First-principles data

formula & symmetry & system & method & atomic volume [Å^3/atom] & experimental value \\
\hline
TlTaO$_3$ & Pbcm, No. 57 & - & SevenNet-l3i5 (machine-learned potential) & 19 & - \\
Nd$_2$O$_2$Se & P$\bar{3}$m1, No. 164 & biaxially strained by -2% in the (0001) plane & PBE & 19 & unstrained Nd2O2Se (P-3m1): volume = 19.12 Å³/atom (diffraction) \\
AuNiPdSn & P3m1 & - & PBEsol & 18 & - \\
Au$_4$Ag$_2$Pd$_3$Sb$_3$ & P3m1, No. 156 & - & MACE-MPA-0 (machine-learned potential) & 23 & - \\